Simulation summary

We ran DFT (r2SCAN) on orthorhombic N3NaSi2 (Cmc21, No. 36) and found that its volume is 11 Å³ per atom. When it is measured, the volume is 10.59 Å³/atom (293 K, diffraction).
We ran r2SCAN+U on orthorhombic Cu5Mn6NiO16 (C2221, No. 20) and found that its volume is 10 Å³ per atom.
We ran DFT (r2SCAN) on triclinic Nb6O24Sc5Zn (P1, No. 1) and found that its volume is 12 Å³ per atom.
When tetragonal SbW2 (P4/nmm, No. 129) is calculated with DFT (r2SCAN), the volume is 20 Å³ per atom.
We ran DFT (r2SCAN) on tetragonal Ge2Li2Pr (I4/mmm, No. 139) and found that its volume is 20 Å³ per atom.
When monoclinic Ni2Sc3Zr3 (Cm, No. 8) is calculated with DFT (r2SCAN), the volume is 20 Å³ per atom.
We ran r2SCAN+rVV10 on monoclinic Cu2MgSe3SiTe (Cm, No. 8) and found that its volume is 23 Å³ per atom.
When tetragonal CsGe2Ir4LaSi2 (P4/mmm, No. 123) is calculated with DFT (r2SCAN), the volume is 21 Å³ per atom.
We ran DFT (r2SCAN) on monoclinic NTa (Pm, No. 6) and found that its volume is 11 Å³ per atom. Experiment gives NTa (P6/mmm) a volume of 11.31 Å³/atom (diffraction).
We ran r2SCAN+rVV10 on triclinic Al2AsInMgSe4 (P1, No. 1) and found that its volume is 26 Å³ per atom.
We ran r2SCAN+rVV10 on hexagonal GaOSbSr (P63mc, No. 186) and found that its volume is 23 Å³ per atom.
When Nb2Ni5Cu (P4/mmm) is calculated with DFT (r2SCAN), the volume is 12 Å³ per atom.
We ran DFT (r2SCAN) on monoclinic InS6Sc8Se6 (C2/m, No. 12) and found that its volume is 22 Å³ per atom.
We ran DFT (r2SCAN) on monoclinic LiMg3N4SrY (C2/m, No. 12) and found that its volume is 13 Å³ per atom.
When monoclinic As3O9Sb (P21/c, No. 14) is calculated with HSEsol, the volume is 17 Å³ per atom.
We ran r2SCAN+rVV10 on orthorhombic AsInMg2Te2 (Cmc21, No. 36) and found that its volume is 32 Å³ per atom.
We ran DFT (r2SCAN) on monoclinic O12Ru2Y5 (C2/m, No. 12) and found that its volume is 13 Å³ per atom.
We ran r2SCAN+U on hexagonal NiO3Pb (P63/mmc, No. 194) and found that its volume is 12 Å³ per atom.
We ran DFT (r2SCAN) on monoclinic ordered Sc2Te0.5S2.5 (C2/m, No. 12) and found that its volume is 23 Å³ per atom.
We ran DFT (r2SCAN) on Fe4NiAu2 (I4/mmm) and found that its volume is 14 Å³ per atom.
We ran DFT (r2SCAN) on Hf3Tl2C2 (C2/m) and found that its volume is 17 Å³ per atom.
We ran DFT (r2SCAN) on Y3Ru2ZnN (Fd-3m) and found that its volume is 18 Å³ per atom.
We ran DFT (r2SCAN) on tetragonal NiRhTa (I4mm, No. 107) and found that its volume is 14 Å³ per atom.
We ran r2SCAN+rVV10 on NaLiTe (Pnma) and found that its volume is 24 Å³ per atom. When NaLiTe (Pnma) is measured, the volume is 25.07 Å³/atom (diffraction).
When rhombohedral CsIn11Ni9Rb (R3m, No. 160) is calculated with r2SCAN+rVV10, the volume is 21 Å³ per atom.
When triclinic Li4Mo3S5 (P-1, No. 2) is calculated with DFT (r2SCAN), the volume is 16 Å³ per atom.
We ran DFT (r2SCAN) on tetragonal CaGa2Rh2 (I4/mmm, No. 139) and found that its volume is 18 Å³ per atom.
When monoclinic Li2Ni3O6 (C2/m, No. 12) is calculated with DFT (r2SCAN), the volume is 9 Å³ per atom.
When hexagonal K2P7Pd9Zr3 (P-6, No. 174) is calculated with r2SCAN+rVV10, the volume is 16 Å³ per atom.
We ran DFT (r2SCAN) on rhombohedral Cd4Nb3O14Ta (R-3m, No. 166) and found that its volume is 13 Å³ per atom.
When monoclinic Mo2Pd (C2/m, No. 12) is calculated with DFT (r2SCAN), the volume is 15 Å³ per atom.
We ran r2SCAN+U on CoSbO4 (P-421m) and found that its volume is 11 Å³ per atom.